At the r2SCAN level, orthorhombic Mg1 O5 Ta2 (space group Pca2₁, No. 29) shows a cell volume per atom of 11.2 A^3/atom.
At the r2SCAN level, monoclinic Ga1 Nb1 O3 (space group Cm, No. 8) shows a net magnetization of 0.00 μB per atom.
At the r2SCAN level, hexagonal B3 Mn1 (space group P-6m2, No. 187) shows a G of 232 GPa and a Young's modulus of 526 GPa.
According to r2SCAN+U+rVV10, triclinic Fe1 O6 Sb3 (space group P-1, No. 2) has a net magnetization of 0.00 μB per atom.
According to HSE06, cubic Ba2 Ce1 O6 Pd1 (space group Fm-3m, No. 225) has a calculated band gap of 3.43 eV.
At the r2SCAN+rVV10 level, tetragonal germanium disulphide (space group P4₂/nmc, No. 137) (NSP calculation) shows a cell volume per atom of 22.2 A^3/atom. In experiments on GeS2 (I-42d), the volume is 22.88 Å³/atom (diffraction).
At the r2SCAN level, hexagonal titanium monoarsenide (space group P6₃/mmc, No. 194) shows an energy liberated on incorporation of H₂ of 0.39 eV per molecule and a first-step gravimetric H₂ capacity of 0.82 %.
According to r2SCAN+rVV10, triclinic Al2 K3 Mn5 O16 Ti1 (space group P-1, No. 2) has a bulk elastic modulus of 104 GPa.